[rev-vdW-DF2] Mg3Cd2S5 (R3m, rhombohedral): theoretical bandgap energy = 1.58 eV
[HSE06] Cd3Zn5S4Se4 (P3m1, trigonal), at p = 2 GPa: volume per atom = 22.9 Å³ per atom
[PBEsol] PaRu2In (Fm-3m, cubic), ε_biax = +1.6% in the (001) plane: ΔE vs. the undeformed cell = 5.157 meV atom⁻¹, mean in-plane normal stress in the tension-positive convention = 3.302 GPa
[LDA] Ni2Pt2Al5Si3 (Fmm2, orthorhombic) (remark: doubtful: it includes the strain energy of another functional's geometry): formation enthalpy = -0.67 eV/atom
[r2SCAN+rVV10] ZrSi3S8 (C2/m, monoclinic) (remark: doubtful: it includes the strain energy of another functional's geometry): configurational energy (P-3m1 ordering taken as zero) = 0.647 meV atom⁻¹
[TASK] Ta2MoS4Se2 (P-6m2, hexagonal): density of electronic states g(E) within roughly 0.2 eV on either side of the Fermi level = 0.548 states/eV per atom
[LDA] ZnHfN2 (I41/amd): theoretical min. direct gap = 1.603 eV
[rev-vdW-DF2] AuS (Fm-3m): formation enthalpy = 0.07 eV/atom
[HSE06] PtSeO4 (Cmcm), at 5 GPa: CBM effective mass = 0.48 m0
[PBEsol] Ga4NAs2Sb (R3m, rhombohedral): volume per atom = 21.1 Å³ per atom
[PBEsol] V12PbAs3 (Fm-3): volume per atom = 13.5 Å³ per atom
[PBEsol] HgZn6Te7 (I-4m2, tetragonal): formation enthalpy = -0.36 eV/atom
[HLE17] CaNiSn (P4/nmm, tetragonal): density of electronic states g(E) within roughly 0.2 eV on either side of the Fermi level = 0.730 states/eV per atom
[PET-OMat-S (machine-learned potential)] GaCu2Ag (P4/mmm), on the lattice of AuCu2Ag: modulus of rigidity (Hill average) = 23.56 GPa, Hill-averaged Young's modulus = 64.78 GPa, elastic stiffness c11 = 121.0 GPa, elastic stiffness c12 = 54.11 GPa, elastic stiffness c13 = 83.01 GPa, elastic stiffness c33 = 92.55 GPa
[r²SCAN] InAl2GaSb3As (Pm, monoclinic), ε_biax = +2% in the (001) plane: longest center-to-vertex distance in the Ga coordination polyhedron = 2.739 Å, strain along the (001) plane normal = -1.276 %
[HSE06] La2CdPtO6 (R-3, rhombohedral), uniaxial strain ε = +1.2% along [1-100]: theoretical bandgap energy = 3.43 eV
[PBEsol] Hf5ZrSe8 (P1, triclinic): density of electronic states g(E) within roughly 0.4 eV on either side of the Fermi level = 0.485 states/eV per atom
[LDA] Cu7Tl (Fm-3m): formation enthalpy = 0.16 eV/atom
[MEAM (force field)] Cr3Si-type V3Pt, at p = 1.5 GPa: volume per atom = 13.9 Å³ per atom [experiment: V3Pt (Pm-3n) at ambient pressure: volume = 13.95 Å³/atom (diffraction)]
[HSE03] Ag5Zn3 (P2/m, monoclinic): volume per atom = 16.6 Å³ per atom
[rVV10] C2F6Hg2O6S2 (P-1, triclinic), at p = 3 GPa: lowest Γ-point phonon frequency excluding acoustic modes (imaginary reported as negative) = 36.70 cm-1
[PET-OMAD-S (machine-learned potential)] MgHgTe2 (Pmn21), -1.5% uniaxial strain along [010]: volume per atom = 33.8 Å³ per atom
[LDA] RuZrN2 (C2/m, monoclinic): theoretical min. direct gap = 0.455 eV
[HSE06] Sc6AsP2Sb3 (C2/m, monoclinic), ε_biax = -1% in the (010) plane: theoretical bandgap energy = 0.00 eV
[HSE06] Hf3SnSe7Te (P3m1, trigonal) (remark: doubtful: it includes the strain energy of another functional's geometry): formation enthalpy = -1.19 eV/atom
[PBEsol] Mg3CdN2O (P4/mmm, tetragonal) (remark: without LO-TO splitting): maximum zone-center phonon frequency (no LO-TO splitting) = 626 cm-1
[HSE06] BaHOI (P63mc, hexagonal): formation enthalpy = -2.02 eV/atom
[r²SCAN] RuIr3O8 (Immm, orthorhombic), ε_biax = -3% in the (100) plane: a-axis lattice constant = 6.445 Å, lattice constant b = 6.172 Å, cell length c = 6.176 Å, calculated density = 10.89 g cm⁻³, mean NN distance = 1.922 Å, min. Ir–1NN distance = 1.924 Å
[PBEsol] CoCu5 (C2/m), on the lattice of CoNi5: density of electronic states g(E) within roughly 0.2 eV on either side of the Fermi level = 0.823 states/eV per atom, near-EF spin polarization = -55.05 %, maximum site-projected spin moment = 1.029 μB
[mBEEF] BeCN2 (I-42d, tetragonal), ε_biax = -0.75% in the (001) plane: theoretical bandgap energy = 5.16 eV
[HSE06] MoRu5Si4 (P4/mmm, tetragonal): B0 = 299 GPa
[LDA] NiNb4 (C2/m): theoretical bandgap energy = 0.00 eV